formula & space group & system & functional & remark & result & measured \\
\hline
MgZn$_{2}$SSe$_{2}$ & P3m1 & keeping the MgCd$_{2}$SSe$_{2}$ lattice & HSE06 hybrid DFT & - & theoretical bandgap energy 1.5 eV & - \\
FrRb$_{2}$Ag$_{3}$P$_{2}$ & R-3m & - & HSE06 hybrid DFT & - & theoretical bandgap energy 2.0 eV & - \\
Sr$_{2}$SeI$_{2}$ & P-3m1 & - & r²SCAN+D3(BJ) & - & theoretical minimum direct band gap 3.930 eV & - \\
Sc$_{3}$Zr & P4/mmm & - & HSE06 hybrid DFT & - & density of states N(E) averaged over approximately E$_{F}$ ± 0.2 eV 0.938 states/eV per atom; average v$_{F}$ 3.567 10⁵ m/s & - \\
ordered MgPb$_{2}$Te$_{0.5}$S$_{0.5}$Se$_{2}$ & C2/m & - & mBEEF & - & theoretical minimum direct band gap 0.851 eV & - \\
NiC2N2S2 & C2/m & - & r²SCAN+rVV10 & - & mean atomic volume 16 Å³ per atom & volume = 15.96 Å³/atom (2 K, diffraction) \\
TaHfInC & P-3m1 & - & WC & - & theoretical bandgap energy 0.0 eV & - \\
ordered Sc$_{0.75}$In$_{0.25}$N & P4/mmm & +1% uniaxial strain parallel to [001] & PBEsol on HSE06 bands+SOC & - & isotropically averaged electron mobility μ$_{e}$ at 300 K 371.2 cm²/Vs; average electron mobility perpendicular to the stress at 300 K 556.8 cm²/Vs & - \\
Cs$_{2}$CaMgP$_{2}$ & P-4m2 & - & GGA-PBEsol & - & ΔE$_{f}$ -0.7 eV/atom & - \\
MgZn3Se3Te & P3m1 & -1% biaxial strain in the (11-20) plane & GGA-PBEsol & - & mean atomic volume 24 Å³ per atom & - \\
Be$_{3}$Cd$_{2}$Zn$_{2}$S$_{7}$ & R3m & - & GGA-PBEsol & - & static refractive index n(0) averaged over directions 2.435 & - \\
Na$_{2}$BiInSe$_{4}$ & P2/m & - & GGA-PBEsol & - & mean atomic volume 25 Å³ per atom & - \\
Ga & R-3m & - & GGA-PBEsol & - & mean atomic volume 22 Å³ per atom & Ga (Cmcm): volume = 18.63 Å³/atom (220 K, diffraction) \\
rhombohedral BaTiO$_{3}$ & - & (11-20) biaxial strain, ε$_{∥}$ = +1.6%, ε$_{⊥}$ = 0 & GGA-PBEsol & - & elastic strain energy 5.645 meV atom⁻¹; direction-averaged in-plane stress σ$_{ip}$ (positive for tension) 4.195 GPa & - \\
ordered Cd$_{0.6}$Zn$_{0.4}$S$_{0.2}$Te$_{0.8}$ & Cm & -2.4% (010) biaxial strain & r2SCAN meta-GGA & without LO-TO splitting & highest-frequency Γ mode without LO–TO splitting 298 1/cm & - \\
ordered In$_{0.25}$Al$_{0.75}$P$_{0.25}$Sb$_{0.75}$ & R3m & - & OFR2 & - & theoretical bandgap energy 0.7 eV & - \\
Pt2AgCu & P4mm & - & r2SCAN meta-GGA & - & mass density 15.79 g/cm³; mean distance to the closest neighbouring atom 2.674 Å; cell parameter a 2.772 Å; unit cell dimension c 7.690 Å; ⟨d$_{NN}$⟩ (Ag site, 12-fold coordination) 2.780 Å & - \\
MgCuP & P4/nmm & - & PET-MAD-S 1.6 (machine-learned potential) & - & mean atomic volume 15 Å³ per atom & - \\
ordered Mg$_{0.75}$Hg$_{0.25}$S & P-43m & -2.25% strain along [001], no Poisson relaxation & HSE06 hybrid DFT & - & theoretical bandgap energy 2.9 eV & - \\
Ta$_{2}$PtPd & Cmmm & +0.5% (001) biaxial strain & BEEF-vdW & without LO-TO splitting & highest-frequency Γ mode without LO–TO splitting 190 1/cm & - \\
L21 VNi$_{2}$Al & - & - & r2SCAN meta-GGA & - & density of states N(E) averaged over approximately E$_{F}$ ± 0.2 eV 0.830 states/eV per atom; average v$_{F}$ 2.567 10⁵ m/s & - \\
Sc$_{2}$S$_{3}$ & R-3c & -0.8% (11-20) biaxial strain & GGA-PBEsol & - & total (electronic + ionic) dielectric constant 23 & - \\
MgZr$_{3}$C & Pm-3m & - & r2SCAN meta-GGA & - & mean atomic volume 19 Å³ per atom & - \\
In2S3 & I41md & - & GGA-PBEsol & - & mean atomic volume 30 Å³ per atom & In2S3 (R-3c): volume = 21.83 Å³/atom (diffraction) \\
Fe3Al & Fm-3m & +3.6% biaxial strain in the (111) plane, other dimensions held & PBEsol+DMFT & - & maximum dynamically screened moment of a d shell in the paramagnetic state 2.383 Bohr magnetons; maximum instantaneous local moment of a d shell 2.657 Bohr magnetons & - \\
ScNi$_{5}$ & F-43m & - & DFT-LDA & - & ΔE$_{f}$ -0.3 eV/atom & - \\
GaAl6Sb7 & I-4m2 & - & GGA-PBEsol & - & stiffness matrix element C13 39.97 GPa; stiffness matrix element C33 79.51 GPa; stiffness matrix element C44 37.15 GPa; isotropic Poisson ratio (VRH) 0.268; H$_{V}$ (empirical estimate) 4.434 GPa; polycrystalline longitudinal sound velocity 4.580 km/s & - \\
SrTa$_{2}$S$_{5}$O & Cm & +2% uniaxial strain parallel to [001] & r2SCAN meta-GGA & - & elastic strain energy 1.112 meV atom⁻¹; uniaxial stress σ (positive in tension) 0.809 GPa & - \\
Mg$_{2}$SiO$_{4}$ & P-3m1 & +2.4% uniaxial strain parallel to [11-20] & GGA-PBEsol & without LO-TO splitting & highest-frequency Γ mode without LO–TO splitting 954 1/cm & unstrained Mg2SiO4 (spinel, Fd-3m): highest zone-centre phonon = 837 cm⁻¹ (powder, micro-Raman) \\
BaCO3 & Imm2 & - & HSE06 hybrid DFT & - & mean atomic volume 16 Å³ per atom & BaCO3 (Pnma): volume = 15.19 Å³/atom (diffraction) \\
In$_{3}$P$_{2}$As & P-3m1 & -0.5% uniaxial strain parallel to [0001] & r2SCAN meta-GGA & - & average lateral strain 0.151 % & - \\
Co2Pt2IrAl & P4mm & - & optB86b-vdW & - & net spin moment 0.6 μB per atom & - \\